Within HSE06@PBE, a 2D slab of SnPtS4 (in-plane strain: +2.4%, biaxial) is found to have a calculated smallest direct gap of 2.602 eV.
Within LDA, ordered GeS0.25Se0.5Te0.25 (space group Pm, #6) is found to have a mean electron effective mass of 0.34 m_e.
Within PBE, PbSi3C2Ge2 (space group Pm, #6) (ε_[001] = +1%, uniaxial) is found to have a volume of 18 Å³/atom.
TiV4Si3 (space group I4/mcm, #140) (biaxial ε_∥ = -3%, (001) plane) was studied in PBE, where its lattice constant a equals 9.253 Å, its lattice constant c equals 4.844 Å, its density equals 5.379 g/cm³, its mean distance to the nearest neighbour equals 2.429 Å, its shortest distance from Ti to its first shell of neighbours equals 2.422 Å and its longest distance from Ti to its first shell of neighbours equals 2.514 Å.
CdHgZn2S4 (space group P3m1) (P3m1 order with 30% unlike pairs) was studied in PBE, where its hole mass (harmonic mean over directions) equals 0.431 m_e.
Within CHGNet 0.3.0 (machine-learned potential), wurtzite LiF (space group P63mc, #186) (biaxial ε_∥ = +2%, (11-20) plane) is found to have a volume of 11 Å³/atom. As measured, unstrained LiF (Fm-3m) has a volume of 8.17 Å³/atom (diffraction).
Pb2SeSO6 (space group Pm, #6) (+2% biaxial strain in (010), no Poisson relaxation) was studied in HSE06@PBE, where its calculated smallest direct gap equals 4.082 eV.
Within PBEsol, Ti2Ru4IrAl3 (space group P4mm, #99) (-2.4% biaxial strain in (001), no Poisson relaxation) is found to have a mean in-plane stress, positive in tension of -14.79 GPa.
Within PBE, a sheet of CuTe (+4.5% biaxial strain in its plane) is found to have a lowest optical phonon at the zone centre (negative if imaginary) of 67.30 cm⁻¹.
Within PBEsol, KTlIn2C2 (space group P-6m2) is found to have a density of states within about 0.2 eV of the Fermi level of 0.205 states/eV per atom, a shear modulus (Hill average) of 26.38 GPa, a Young's modulus (Hill average) of 67.64 GPa, an elastic constant C11 of 128.9 GPa, an elastic constant C12 of 68.78 GPa and an elastic constant C13 of 15.08 GPa.
Within PBEsol, cubic perovskite SrTaO3 (space group Pm-3m, #221) is found to have a density of 8.071 g/cm³, a mean distance to the nearest neighbour of 2.178 Å, a lattice constant a of 4.023 Å and a mean distance from the Ta site to its 6 nearest neighbours of 2.012 Å. As measured, SrTaO3 (Pm-3m) has a = 4.05 Å (film, 74 nm, FFT of cross-sectional TEM image).
Within PBEsol, CuGaTe2 (space group R3m) (on the lattice of CuAlTe2) is found to have a density of states within about 0.2 eV of the Fermi level of 0.182 states/eV per atom and a mean Fermi velocity of 4.286 10⁵ m/s.
Within PBEsol, InGaO3 (space group Pnma, #62) is found to have a mean electron effective mass of 0.17 m_e.
Within r2SCAN, ordered Sn0.5Si0.5O2 (space group Cmmm, #65) is found to have a calculated band gap of 3.0 eV.
Ba2SrNiP3 (space group Cmce, #64) was studied in PBE, where its lattice constant a equals 19.02 Å, its lattice constant b equals 6.502 Å and its lattice constant c equals 12.72 Å.
Within HSE06, ScInO3 (space group R32, #155) is found to have a calculated smallest direct gap of 4.750 eV.
Within PBEsol, AlPO4 (space group P-421m, #113) is found to have a volume of 8 Å³/atom. In experiments on AlPO4 (P3121), the volume is 12.86 Å³/atom (diffraction).
InAuAlAs3 (space group Cm, #8) was studied in PET-OMat-S (machine-learned potential), where its shear modulus (Hill average) equals 8.34 GPa, its Young's modulus (Hill average) equals 23.88 GPa, its Poisson's ratio (Hill average) equals 0.432, its longitudinal speed of sound in a polycrystal equals 3.411 km/s, its transverse speed of sound in a polycrystal equals 1.179 km/s and its elastic Debye temperature equals 134.7 K.
NaBiO2 (space group R-3m, #166) (biaxial ε_∥ = +4.5%, (10-10) plane) was studied in PBE, where its volume equals 17 Å³/atom. Experiment gives unstrained NaBiO2 (C2/c) a volume of 15.60 Å³/atom (diffraction).
perovskite CdSnO3 was studied in SevenNet-0 (machine-learned potential), where its energy relative to the R-3 structure equals 21.25 meV/atom.
ordered Mg0.5Zn0.5S0.5Se0.5 (space group R3m, #160) (using the CdZnSSe cell parameters) was studied in PBEsol (remark: without LO-TO splitting), where its highest zone-center phonon frequency equals 322 cm-1.
Within WC, MnZnTe2 (space group R-3m, #166) (ε_[0001] = +2.4%, uniaxial) is found to have a net magnetic moment of 0.9 μB/atom.
SiC (space group R-3m) was studied in r2SCAN, where its lowest optical phonon at the zone centre (negative if imaginary) equals 207.9 cm⁻¹.
CuAu-ordered GaP0.5As0.5 was studied in PBE (remark: doubtful: it includes the strain energy of another functional's geometry), where its energy relative to the R3m order equals -2.111 meV/atom.